matlockite-type barium fluoride bromide by r2SCAN, of the electrons alone, at long wavelengths -> index of refraction 1.750, birefringence 0.021 [lab value: refractive index = 1.738 (powder, at 589 nm, in the basal plane, grain immersion in white light)]
bütschliite K$_2$Ca(CO$_3$)$_2$ by r2SCAN, of the electrons alone, at long wavelengths -> index of refraction 1.572, birefringence 0.157 [lab value: refractive index = 1.453 (at 589 nm, along c)]
silver hafnium sulfide (Ag$_4$Hf$_3$S$_8$) [P4$_3$32, no. 212] by r2SCAN, of the electrons alone, at long wavelengths -> index of refraction 2.848, birefringence 0.000
Cs1 N2 O6 Tl1 [Pmm2, no. 25] by r2SCAN, of the electrons alone, at long wavelengths -> index of refraction 1.658, birefringence 0.194
NaLiTeO4 [P2/m] by r2SCAN, of the electrons alone, at long wavelengths -> index of refraction 1.688, birefringence 0.302
As1 Te2 Tl1 [R-3m, no. 166] by r2SCAN, of the electrons alone, at long wavelengths -> index of refraction 5.610, birefringence 0.142
B2 C2 Ca1 [I4/mcm, no. 140] by r2SCAN, of the electrons alone, at long wavelengths -> index of refraction 3.500, birefringence 0.865
Ag3 Cl1 O4 Se1 [P-43m, no. 215] by r2SCAN, of the electrons alone, at long wavelengths -> index of refraction 2.018, birefringence 0.000